Simulation summary

rock-salt TbN by r²SCAN+D3 => elastic stiffness coefficient c$_{33}$ 365 GPa, elastic stiffness coefficient c$_{44}$ 126 GPa, elastic stiffness coefficient c$_{66}$ 126 GPa
1T-HfTe2 (P-3m1) by optB88-vdW => heat of formation -0.8 eV atom⁻¹
orthorhombic ZnDyCsTe$_{3}$ (Cmcm) by BLYP => heat of formation -1.2 eV atom⁻¹
orthorhombic PtCe (Cmcm) by PBE+D3 => heat of formation -1.0 eV atom⁻¹ [measured: formation enthalpy = -207.6 kJ/mol (298 K, high temperature calorimetry)]
magnetoplumbite-type Fe$_{12}$BaO$_{19}$ by LAK => magnetization M 0.6 μB/atom [measured: saturation moment per atom = 0.625 μB (M-type hexaferrite, magnetoplumbite)]
cubic Eu (Im$\bar{3}$m) by HSE06+D3 (remark: in the listed cell's axes, as a mean over any domains of the calculated Cmme structure) => elastic stiffness coefficient c$_{11}$ 20.8 GPa, elastic stiffness coefficient c$_{12}$ 10.5 GPa, elastic stiffness coefficient c$_{13}$ 10.5 GPa, elastic stiffness coefficient c$_{33}$ 20.8 GPa, elastic stiffness coefficient c$_{44}$ 17.7 GPa, elastic stiffness coefficient c$_{66}$ 17.7 GPa
monoclinic MoF$_{5}$ (C2/m) by r²SCAN+D4 => V/N 14 A^3/atom [measured: volume = 14.65 Å³/atom (diffraction)]
L12 Cu$_{3}$Pd by vdW-DF2 => V/N 14 A^3/atom [measured: volume = 12.56 Å³/atom (diffraction)]
hcp Cd by vdW-DF-cx => cell parameter a 2.950 Å, cell length c 5.613 Å [measured: a = 2.979, c = 5.616 Å (hcp, polycrystal, 298 K, powder x-ray diffraction)]
galaxite (Al$_{2}$MnO$_{4}$) by r²SCAN+D4 => bulk modulus B 204 GPa [measured: bulk modulus = 200 GPa (single crystal, Brillouin scattering)]
BeTe (F-43m) by r²SCANh => elastic stiffness coefficient c$_{33}$ 103 GPa, elastic stiffness coefficient c$_{44}$ 53.7 GPa, elastic stiffness coefficient c$_{66}$ 53.7 GPa
heazlewoodite (Ni$_{3}$S$_{2}$) by DFT-PBEsol => V/N 13 A^3/atom [measured: volume = 13.60 Å³/atom (diffraction)]